Calculated properties

[EV93] CrGaB2O6 in R-3: maximum local spin moment = 2.864 μB
[r2SCAN+rVV10] stannite-type SnZnCu2Se4, Hf at the Cu position (Hf_Cu), 1 out of 8: maximum local spin moment = 0.152 μB
[HSE06] ZrTe, neutral Zr on the Te site (Zr_Te) in a sheet, periodic cell with 36 atoms: maximum local spin moment = 0.223 μB
[r2SCAN] CrAsSe in Pca21, No. 29: maximum local spin moment = 3.071 μB
[HISS] MoRb2Cl4Br2 in I4/mmm, No. 139: maximum local spin moment = 1.551 μB
[HSE06] VFrTe2(001) slab in C2/c, No. 15, 8.5 Å thin film: maximum local spin moment = 2.268 μB
[vdW-DF2] wurtz-kesterite SnCoLi2S4: maximum local spin moment = 2.268 μB
[r2SCAN] FeTiK2O6 in P4mm, No. 99: maximum local spin moment = 2.116 μB
[r2SCAN] NiPtF2(11-20) slab in R-3m, No. 166, 4.2 Å thin film: maximum local spin moment = 1.736 μB
[HSE06] NiO in Fm-3m (remark: not the ground state): maximum local spin moment = 1.741 μB; vs measured: ordered moment 2.2 μB (for Ni, 300 K, magnetic X-ray scattering)
[PBEsol] cubic NiRbF3: maximum local spin moment = 1.542 μB
[rVV10] V2Pt3S3Se7 in Cm, sheet, 2 layers: maximum local spin moment = 1.076 μB
[HSE06] Pd2CrO6 in C2/m, No. 12, 2D sheet, 1-layer slab: maximum local spin moment = 1.842 μB
[PBEsol+SOC] CuTaVO6 in P1 (remark: not the ground state): maximum local spin moment = 0.568 μB, maximum magnitude of the site-projected orbital moment = 0.039 μB
[SCAN+rVV10] Ta2VO6 in P42/mnm (remark: not the ground state): maximum local spin moment = 2.447 μB
[HSE06] Ba2Cu3O4Br2 in Fmmm: maximum local spin moment = 0.762 μB
[PBEsol] Ti3SiO8 in Cm, V substituting for Ti (5-fold site), 1 in 9 (remark: doubtful: the result may have an error that comes from the set-up or the analysis): maximum local spin moment = 0.657 μB
[WC+U] MnAg2F6 in C2/m, No. 12: maximum local spin moment = 2.774 μB
[HSE06] CsRbMn2Br6 in P-6m2 (remark: not the ground state): maximum local spin moment = 4.655 μB, mixing energy relative to CsMnBr3 and RbMnBr3 in the P63/mmc structure = 0.880 meV/atom
[HISS] VLa2MgO6(11-20) slab in R-3, No. 148, 8.3 Å thin film (remark: doubtful: the result may have an error that comes from the set-up or the analysis): maximum local spin moment = 0.820 μB
[HSE06] PdCoPt6Fe8 in P-1, No. 2: maximum local spin moment = 3.574 μB
[r2SCAN+rVV10] CoCsF3 in P63/mmc, No. 194: maximum local spin moment = 2.667 μB
[HSE06] TiTl2LiCl6(10-10) slab in P-3m1, No. 164, 17.8 Å thin film: maximum local spin moment = 0.860 μB
[r2SCAN+rVV10] Al9NiRu2Ti4 in P4mm, No. 99, Mn at the Ti position (Mn_Ti) (site 4 of 4), 1 out of 8: maximum local spin moment = 3.462 μB
[HSE06] PdCo(11-20) slab in P-6m2, No. 187, 5.3 Å thin film: maximum local spin moment = 2.522 μB
[M06-2X] 3R beta-CuCNS, B at the C position (B_C), 1 out of 13: maximum local spin moment = 0.718 μB
[HSE06] monoclinic MnGeO3(001) slab, 7.7 Å thin film (remark: not the ground state): maximum local spin moment = 4.425 μB
[HSE06] Fe2O3 in R-3c, No. 167, F at the O position (F_O), 4.17% F substitution: maximum local spin moment = 4.173 μB
[PBEsol+D3(BJ)] Al9Ga15Se12PS11 in P31m, No. 157 (remark: doubtful): maximum local spin moment = 0.017 μB
[r2SCAN+rVV10] CrLaS3(001) slab in Pnma, No. 62, 19.4 Å thin film: maximum local spin moment = 2.925 μB
[HSEsol] Ni2PtCo3(11-20) slab in P3m1, No. 156, 6.4 Å thin film: maximum local spin moment = 2.333 μB
[r2SCAN+rVV10] NaCoF3 in Pnma, (100) surface, 5.6 Å film (remark: not the ground state): maximum local spin moment = 2.621 μB